First-principles data

moissanite-6H (SiC) by revPBE -> G_VRH 186.6 GPa, modulus of elasticity (Hill average) 432.2 GPa, elastic stiffness coefficient c11 481.7 GPa, elastic stiffness coefficient c12 102.8 GPa, elastic stiffness coefficient c13 48.58 GPa [measured: shear modulus = 194 GPa (6H, ceramic, representative of fully dense polycrystal), Young's modulus = 450 GPa (α (6H)), C11 = 501 GPa (6H), C12 = 92 GPa (6H, 70 to 300 K), C13 = 52 GPa (6-layer polytype, single crystal, 300 K)]
MgCdZnTe3 (P3m1) by PET-OMAD-S (machine-learned potential) -> G_VRH 14.97 GPa, modulus of elasticity (Hill average) 39.92 GPa, elastic stiffness coefficient c11 63.08 GPa, elastic stiffness coefficient c12 29.98 GPa, elastic stiffness coefficient c13 25.76 GPa, elastic stiffness coefficient c33 70.70 GPa